Simulation summary

tetragonal NbW5Mo4 in P4/mmm | r2SCAN | calculated E_gap 0.0 eV
K2Fe(SO4)2·2H2O in P-1 | HSE06 | calculated E_gap 4.3 eV
rhombohedral Li8SnO6 in R-3 | HSE06 | calculated E_gap 5.9 eV
triclinic C10H14O5 in P-1 | HSE06 | calculated E_gap 4.4 eV
CePu2H8 in Immm | HSE06 | calculated E_gap 0.0 eV
monoclinic MgMn5Cl12 in C2/m | r2SCAN+U+rVV10 | calculated E_gap 3.9 eV
rhombohedral FeCrO3 in R-3 | HSE06 | calculated E_gap 2.8 eV; vs measured: FeCrO3 (alloy, R-3c): band gap 1.67 eV (diffuse reflectance at room temperature)
orthorhombic BaCo2O4 in Pmmn | r2SCAN+U | calculated E_gap 2.5 eV
LiCuCrF6 in C2/c | HSE06 | calculated E_gap 3.8 eV
triclinic C16H14ClNO4 in P-1 | HSE06 | calculated E_gap 2.9 eV
monoclinic PbBeSiO4 in Cm | HSE06 | calculated E_gap 5.3 eV
Co3TeO8 in R-3m | HSE06 | calculated E_gap 1.8 eV
monoclinic CrSn(SO4)2 in C2/m | r2SCAN+U | calculated E_gap 1.6 eV
triclinic RbPuGe2Br8 in P-1 | r2SCAN+rVV10 | calculated E_gap 1.0 eV
monoclinic Cs2PbCeSe4 in P2/m | HSE06 | calculated E_gap 1.2 eV
TlPSe2S in Immm | r2SCAN+rVV10 | calculated E_gap 1.2 eV
monoclinic GdYC2I2 in Cm | HSE06 | calculated E_gap 0.0 eV
trigonal K3TlBe2F8 in P-3m1 | HSE06 | calculated E_gap 5.8 eV
monoclinic MgZnTi2O6 in C2/c | HSE06 | calculated E_gap 5.1 eV
monoclinic Pb3CuGe5O14 in C2/c | HSE06 | calculated E_gap 3.7 eV
orthorhombic Na2HgS2 in Pbca | HSE06 | calculated E_gap 3.3 eV
tetragonal CrSbO4 in I41md | HSE06 | calculated E_gap 2.8 eV
rhombohedral Rb4Pr3BiS8 in R-3m | HSE06 (remark: 4f levels left out) | calculated E_gap 3.1 eV
monoclinic CuMnGaS3 in Cm | r2SCAN | calculated E_gap 1.2 eV